DFT results

## Ti2Sn3S6Se4 (P3m1, #156)
PET-OMat-S+D3(BJ) (machine-learned potential) results
remark: without LO-TO splitting
highest zone-center phonon frequency: 356 cm⁻¹

## Ag5Pd5Sn2 (Pmmm, #47), Pmmm atomic arrangement with 67% mixed pairs
PBEsol results
formation energy: -0.23 eV per atom

## Hf9Ta2NbO3 (P-3m1, #164), -2.25% [0001] uniaxial strain
PBEsol results
volume: 16.8 Å³ per atom

## Pr2Zr2O5S2 (I4/mmm, #139), (001) in-plane biaxial strain of -1.5%
PBEsol results
lattice constant a: 3.903 Å
lattice constant c: 24.20 Å
density: 5.479 g/cm³
mean distance to the nearest neighbour: 2.263 Å
shortest distance from O to its first shell of neighbours: 1.959 Å
longest distance from O to its first shell of neighbours: 2.049 Å

## In4AlGa5As8Bi2 (C2), +0.75% shear strain between [010] and [100]
PET-MAD-S 1.6 (machine-learned potential) results
energy relative to the unstrained cell: 0.167 meV/atom
shear stress: 0.283 GPa

## NaMgYI6 (P312), on the lattice of NaMgBiI6
HSE06 results
calculated band gap: 3.91 eV

## Ti5WMn4 (P4/mmm, #123), at 16 GPa
r²SCAN results
lattice constant a: 2.907 Å
lattice constant c: 14.97 Å
density: 8.440 g/cm³
mean distance to the nearest neighbour: 2.509 Å
shortest distance from Ti to its first shell of neighbours: 2.462 Å
longest distance from Ti to its first shell of neighbours: 2.907 Å

## VW2Si6 (Immm), at 8 GPa
PET-OMAD-S (machine-learned potential) results
volume: 12.6 Å³ per atom

## BaSiO3 (P212121, #19)
rSCAN results
median energy of the optical transitions: 11.91 eV

## 1T-NbS2, at 2 GPa
LDA results
volume: 17.3 Å³ per atom

## Rb2TiBrCl5 (I4mm, #107), +2.25% [110] uniaxial strain
DD-r²SCANH results
calculated smallest direct gap: 4.618 eV

## Sc4Zr2Al2SiC (I4/mmm, #139), -3.6% [100] uniaxial strain
MGGAC results
density of states within about 0.2 eV of the Fermi level: 0.432 states/eV per atom

## UNi2P2 (I4/mmm, #139), +2.25% [110] uniaxial strain, lateral dimensions fixed
PBEsol+SOC results
density of states within about 0.2 eV of the Fermi level: 1.355 states/eV per atom
largest spin moment on one atom: 1.280 μB
largest orbital moment on one atom, in size: 1.545 μB

## HfTaNb4B8 (C2/m, #12), (001) in-plane biaxial strain of +1.5%
r²SCAN results
density of states within about 0.4 eV of the Fermi level: 0.246 states/eV per atom
energy relative to the unstrained cell: 9.586 meV/atom
mean in-plane stress, positive in tension: 9.493 GPa

## Ti4AlSiC2 (P-6m2, #187)
HISS results
calculated band gap: 0.00 eV

## AgCdPS4 (I-4), on the lattice of NaCdPS4
PBEsol results
mean electron effective mass: 0.22 electron masses

## TiRu5Al4 (P4/mmm, #123)
MS-PBEl results
volume: 13.6 Å³ per atom

## CdGeP2 chalcopyrite, (110) in-plane biaxial strain of +2.4%
LAK results
calculated smallest direct gap: 1.194 eV
experimental value: unstrained CdGeP2 (chalcopyrite, I-42d): band gap = 1.8 eV (298 K)

## GaBiO4 (Cmmm, #65)
MACE-MPA-0 (machine-learned potential) results
volume: 12.4 Å³ per atom

## Sr2ScBiSn2O9 (Cmmm)
r²SCAN results
density: 6.671 g/cm³
mean distance to the nearest neighbour: 2.163 Å
lattice constant a: 5.738 Å
lattice constant b: 17.24 Å
lattice constant c: 4.078 Å
mean distance from the Sr site to its 12 nearest neighbours: 2.902 Å

## LuGeTeO6 (P312, #149)
MACE-MPA-0 (machine-learned potential) results
shear modulus (Hill average): 66.47 GPa
Young's modulus (Hill average): 171.8 GPa
elastic constant C11: 250.0 GPa
elastic constant C12: 115.1 GPa
elastic constant C13: 94.72 GPa
elastic constant C33: 166.4 GPa

## VTaMoIr (F-43m, #216)
LDA results
calculated band gap: 0.00 eV

## Pd3In7 (Im-3m), +1.2% uniaxial strain along [001]
TM results
remark: doubtful
density of states within about 0.4 eV of the Fermi level: 0.294 states/eV per atom

## open-framework Si (Si24) (Cmcm, #63), +1.6% [001] uniaxial strain
GFN1-xTB (tight binding) results
remark: doubtful: the result may have an error that comes from the set-up or the analysis
mean electron effective mass: 0.41 electron masses
experimental value: unstrained Si (phase not stated): electron mass = 0.19 m_e (smallest effective mass)

## Mg2SiO4 (P-3m1, #164), (0001) in-plane biaxial strain of -0.8%
PBEsol results
volume: 10.3 Å³ per atom
experimental value: unstrained Mg2SiO4 (Pnma): volume = 10.37 Å³/atom (295 K, diffraction)

## Ag3BiSe4 (Pc, #7)
HSE06 results
calculated band gap: 0.00 eV

## MgHg2S3 (Cc, #9)
PBEsol results
remark: doubtful: it relaxed to a cell whose proportions differ from the given one's by over 8%
mean electronic relative permittivity: 7.719
long-wavelength refractive index (mean over directions): 2.778

## NbW7 (P4/mmm, #123), +3.6% [110] uniaxial strain
SevenNet-0 (machine-learned potential) results
energy relative to the unstrained cell: 7.957 meV/atom
uniaxial stress, positive in tension: 4.271 GPa

## PdNi4 (C2/m, #12)
r²SCAN results
density of states within about 0.2 eV of the Fermi level: 1.294 states/eV per atom
spin polarisation near the Fermi level: -78.78 %
largest spin moment on one atom: 0.801 μB

## BaAl2In2O7 (P63/m, #176), at 4.5 GPa
MACE-MPA-0 (machine-learned potential) results
shear modulus (Hill average): 57.69 GPa
Young's modulus (Hill average): 152.4 GPa
elastic constant C11: 212.4 GPa
elastic constant C12: 108.1 GPa
elastic constant C13: 95.06 GPa
elastic constant C33: 254.2 GPa

## Pd6NiAu (P4/mmm), spins ferromagnetic
WC results
remark: doubtful
net magnetic moment: 0.20 μB per atom

## C34H24O2 (C2/c, #15)
r²SCAN+D3(BJ) results
mean distance from the O site to its 2 nearest neighbours: 1.373 Å